At the HSE06 level, the (10-11) surface of Na3Bi (space group P-3c1) (10.3 Å film) shows a calculated E<sub>g</sub> of 0.37 eV. Experiment gives Na3Bi (bilayer (two triple layers), (001) oriented, P63/mmc) a band gap of 0.41 eV (few layers, film, 2 layers, 5 K, scanning tunnelling spectroscopy).